Calculated properties

When CoGe₄Ni₂Ru (Pm) (+1.2% uniaxial deformation along [010]) is calculated with PBEsol, the D(E) averaged from about 0.2 eV below to about 0.2 eV above E_F is 0.387 states/eV per atom, the strain energy is 0.432 meV/atom and the uniaxial stress σ (positive in tension) is 0.971 GPa.

We ran r²SCAN on C₅NTi₆ (C2/m) and found that its V/N is 10.0 A^3/atom.

We ran LDA on calcite-type BO₃Sc and found that its calculated band-gap energy is 3.92 eV.

When Ag (R3̄m) is calculated with PBE+D3(BJ) (remark: doubtful: it includes the strain energy of another functional's geometry), the ΔE vs. BCC is -31.18 meV/atom.

We ran GLLB-SC on monoclinic HfO2 (P21/c) (at 9 GPa) (remark: doubtful) and found that its direction-averaged hole mass m_h (harmonic mean) is 1.453 m_e.

We ran HSE06@PBE on thortveitite-type In₂O₇Si₂ and found that its calculated band-gap energy is 4.44 eV.

We ran PBE on GaBBi2 (P-4m2) (at 4 GPa) and found that its D(E) averaged from about 0.2 eV below to about 0.2 eV above E_F is 0.116 states/eV per atom.

We ran PBEsol on B₂Mo (P6₃/mmc) and found that its bulk modulus B_0 is 316 GPa. As measured, B2Mo (R-3m) has a bulk modulus of 299 GPa (powder, synchrotron XRD in a diamond anvil cell).

We ran PET-OMat-S (machine-learned potential) on Ag₃Au₃Sn₂ (R3m) and found that its V/N is 19.8 A^3/atom.

When V2W2CN3 (Pmm2) (-1% biaxial strain in the (001) plane) is calculated with PW91, the calculated band-gap energy is 0.00 eV.

We ran PBEsol on ordered Si₀.₅Sn₀.₅ (Cm) and found that its unit-cell parameter a is 13.99 angstrom, its b is 4.215 angstrom, its c-axis length is 7.359 angstrom, its volumetric mass density is 4.564 g cm⁻³, its mean distance to the closest neighbouring atom is 2.509 angstrom and its interaxial angle β in the conventional cell is 100.1 °.

When Al2NP (P3m1) is calculated with PET-OMAD-S (machine-learned potential) (remark: without LO-TO splitting), the maximum zone-center phonon frequency (no LO-TO splitting) is 720 cm⁻¹.

We ran r²SCAN on ordered Si₀.₅Ge₂.₅N₄ (Pm) (under biaxial strain of -0.8% in the (001) plane) and found that its distance from silicon to the furthest atom in its first coordination sphere is 1.769 angstrom and its lattice strain perpendicular to the (001) planes is 0.612 %.

When HgPbBi2 (P3m1) is calculated with r²SCAN, the D(E) averaged from about 0.2 eV below to about 0.2 eV above E_F is 0.287 states/eV per atom.

We ran PBE on a two-dimensional structure of PbS (lattice fixed to that of SnS) and found that its ionization potential (IP) is 4.23 eV.

We ran MACE-MPA-0 (machine-learned potential) on Al₃AsNP (Cm) (remark: without LO-TO splitting) and found that its maximum zone-center phonon frequency (no LO-TO splitting) is 583 cm⁻¹.

When Mg₆SSe₄Te (P3m1) is calculated with PBEsol, the calculated band-gap energy is 1.32 eV.

We ran PBEsol on GeIr₂Pd₂Si (P6̄m2) and found that its volumetric mass density is 13.84 g cm⁻³, its mean distance to the closest neighbouring atom is 2.516 angstrom, its unit-cell parameter a is 4.179 angstrom, its c-axis length is 5.537 angstrom and its average distance from the Ir site to its 14 nearest neighbors is 2.780 angstrom.

When AlAs₃Ga₂ (Imm2) (under biaxial strain of +2% in the (001) plane) is calculated with GFN1-xTB (tight binding), the V/N is 23.6 A^3/atom.

We ran PBEsol on AlIn₅P₆ (P4̄m2) and found that its bulk modulus B_0 is 70 GPa.

We ran PBEsol on CoCr₂FeO₆ (R3) and found that its net magnetization is 1.05 μ_B/atom.

When VZrTi2N4 (C2/m) is calculated with r²SCAN+D3(BJ), the D(E) averaged from about 0.2 eV below to about 0.2 eV above E_F is 0.341 states/eV per atom, the spin polarisation in the vicinity of the Fermi level is -17.71 % and the maximum spin magnetic moment on a single atom is 1.618 Bohr magnetons.

When ClLuO₄Y₂ (P4/mmm) (under 3 GPa) is calculated with PBE, the unit-cell parameter a is 3.833 angstrom, the c-axis length is 8.670 angstrom, the volumetric mass density is 5.896 g cm⁻³, the mean distance to the closest neighbouring atom is 2.319 angstrom, the d_min(O–first shell) is 2.136 angstrom and the distance from oxygen to the furthest atom in its first coordination sphere is 2.334 angstrom.

When Ba₃O₉Sn₂Ti (P4/mmm) (under biaxial strain of +1.6% in the (100) plane) is calculated with r²SCAN+rVV10, the direction-averaged hole mass m_h (harmonic mean) is 1.796 m_e.

We ran PET-MAD-S 1.6 (machine-learned potential) on ZrTiSi2 (Pmc21) and found that its V/N is 16.4 A^3/atom.

When Mg₂O₃Zn (P3̄m1) (-1.6% uniaxial deformation along [0001]) is calculated with r²SCAN+D4, the lowest Γ-point phonon frequency excluding acoustic modes (imaginary reported as negative) is 151.3 cm⁻¹, the mean clamped-ion dielectric constant is 3.438, the directionally averaged long-wavelength refractive index is 1.854 and the double refraction (n_e − n_o) is -0.028.

We ran HSE06@PBE on ordered Al₁.₅Ga₀.₅O₃ (R3̄) ((0001) biaxial strain, ε_∥ = +2%, ε_⊥ = 0) and found that its calculated E_g (direct) is 6.116 eV. In experiments on Al1.5Ga0.5O3 (alloy, R-3c), the band gap is 7.88 eV (film, XPS energy-loss onset).

We ran MACE-MPA-0 (machine-learned potential) on GeMg₄O₈Si (F4̄3m) and found that its E_f is -2.69 eV per atom.

We ran PBE on ordered Sc₀.₅In₀.₅N (R3̄m) (+1.5% uniaxial deformation along [0001]) and found that its calculated E_g (direct) is 1.242 eV.

We ran r²SCAN on As₂Ga₃Sb (P2/m) and found that its E_f is 0.01 eV per atom.

When Co₃Pd₂Pt₂ (I4/mmm) is calculated with EAM (force field) (remark: doubtful: it relaxed to a cell whose proportions differ from the given one's by over 8%), the lowest Γ-point phonon frequency excluding acoustic modes (imaginary reported as negative) is 63.53 cm⁻¹.

When double perovskite O₆Pb₂SbSc (under biaxial strain of -1.5% in the (111) plane) is calculated with PBE (remark: doubtful: the cells may differ in a second way, such as a distortion that only some of them made, so their differences needn't come from the stated change), the unit-cell parameter a is 8.164 angstrom, the volumetric mass density is 8.273 g cm⁻³, the mean distance to the closest neighbouring atom is 2.147 angstrom, the d_min(Sb–first shell) is 1.996 angstrom, the distance from antimony to the furthest atom in its first coordination sphere is 1.996 angstrom and the lattice strain perpendicular to the (111) planes is 1.944 %. Measurements on unstrained O6Pb2SbSc (double perovskite, Fm-3m) find a = 8.105 Å.